Simulation summary

SrBi2HfS5O in P1 / r²SCAN / enthalpy of formation: -1.43 eV atom⁻¹
CaZrP in P4/nmm / r²SCAN+SOC (remark: doubtful: it includes the strain energy of another functional's geometry) / enthalpy of formation: -1.07 eV atom⁻¹
MgTe in P42/mnm / GGA-PBEsol / enthalpy of formation: -0.79 eV atom⁻¹; vs lab value: MgTe (P63mc): formation enthalpy -208 kJ/mol (powder, tabulated experimental enthalpy)
Sc7Ga5Ge6O30 in P1 / MACE-MPA-0 (machine-learned potential) / enthalpy of formation: -2.54 eV atom⁻¹
ordered Hf0.5Zr0.5Au5Ag2 in Cmmm / SevenNet-l3i5 (machine-learned potential) / enthalpy of formation: -0.26 eV atom⁻¹
TiIrZn2 in P21/m / r²SCAN / enthalpy of formation: -0.51 eV atom⁻¹
In4AlGa7P6As6 in P1 / r²SCAN / enthalpy of formation: -0.41 eV atom⁻¹
Pb2HgO2Cl2 in C2/m / GGA-PBEsol / enthalpy of formation: -1.03 eV atom⁻¹
BaPb2S3 in P-3m1 / r²SCAN / enthalpy of formation: -1.26 eV atom⁻¹
ordered Hf1.5Ti0.5Pt3Ni3 in Fmm2 / MACE-MPA-0 (machine-learned potential) / enthalpy of formation: -0.80 eV atom⁻¹
CaNi2P4 in Fddd / SevenNet-0 (machine-learned potential) / enthalpy of formation: -0.62 eV atom⁻¹
Al5Se8 in F-43m / HSE (remark: doubtful: it includes the strain energy of another functional's geometry) / enthalpy of formation: -0.86 eV atom⁻¹
In2SnTeO8 in Cmmm / HSE (remark: doubtful: it includes the strain energy of another functional's geometry) / enthalpy of formation: -1.42 eV atom⁻¹
CsK2Br3 in Immm / r²SCAN / enthalpy of formation: -2.07 eV atom⁻¹
RbUAuTe3 in Cmcm / PET-OMat-S (machine-learned potential) / enthalpy of formation: -0.74 eV atom⁻¹
CuGaSn in R-3m / GGA-PBEsol / enthalpy of formation: -0.05 eV atom⁻¹